* Fe3Ni2N (space group P4132), (211) surface: r2SCAN+rVV10 specific surface energy 2.42 J/m²
* BiSb3Te6 (space group Pmc21): HSE06 hybrid DFT calculated band gap 0.87 eV [expt.: BiSb3Te6 (alloy, R-3m): band gap = 0.17 eV (FTIR absorption edge)]
* Cu2ZnSiTeS3 (space group P1), (1-11) surface: r2SCAN+rVV10 E_vac − E_VBM (semilocal DFT) 5.40 eV, semilocal EA 3.78 eV
* SrPd6Ga4 (space group P-6m2): r2SCAN meta-GGA bulk modulus B0 129 GPa
* Li3MgAg6 (space group P21/m), (10-2) surface: r2SCAN meta-GGA specific surface energy 0.81 J/m²
* TiMn2 (space group P63/mmc), (10-10) surface: r2SCAN meta-GGA meta-GGA (r2SCAN) adsorption energy for *O -2.92 eV, meta-GGA (r2SCAN) adsorption energy for *N -2.46 eV, difference in adsorption energies (N minus O) at the r²SCAN level 0.466 eV
* rhombohedral BaTiO3 (space group R3m), (10-10) surface: r2SCAN+rVV10 semilocal EA 3.44 eV, E_vac − E_VBM (semilocal DFT) 6.18 eV [expt.: BaTiO3 (P4mm): electron affinity = 3.82 eV]
* Ni7PtSi8 (space group P-1), (010) surface, no spin: r2SCAN meta-GGA specific surface energy 1.86 J/m²
* HfFe4Al8 (space group I4/mmm): r2SCAN meta-GGA elongation ratio of the Wulff shape 1.061, degree of flatness of the equilibrium particle shape 1, largest {hkl} Wulff area fraction 31 %, area-weighted mean surface energy from the Wulff construction 1.96 J/m², E_f of a 5 nm nanoparticle -0.141 eV/atom, Wulff crystal sphericity 0.96
* Y4CuTe3 (space group Cmmm): r2SCAN meta-GGA magnetization M 0.00 μB/atom
* magnesium oxide (MgO) (space group Fm-3m), start: r²SCAN: G0W0 from r2SCAN min. Eg^dir (G0W0, r2SCAN start) 8.14 eV, smallest vertical gap minus band gap by single-shot GW on r2SCAN orbitals 0.00 eV [expt.: band gap = 8.0 eV (probably optical gap)]
* Ag4Zn7In4SnTe16 (space group P1), no spin: HSEsol atomic volume 30.9 Å³ per atom
* Ca3Ga2O6 (space group I4/mmm), neutral Ga vacancy, Ga-rich: r2SCAN meta-GGA ΔEf 6.80 eV
* TlNdTe4 (space group P4/nbm): r2SCAN+rVV10 (remark: 4f levels left out) calculated band gap 0.30 eV
* Li4CrO5 (space group P-1): r2SCAN meta-GGA bulk modulus B0 74 GPa
* wurtzite-derived orthorhombic zinc tin nitride (space group Pna21): r2SCAN+rVV10 calculated band gap 0.51 eV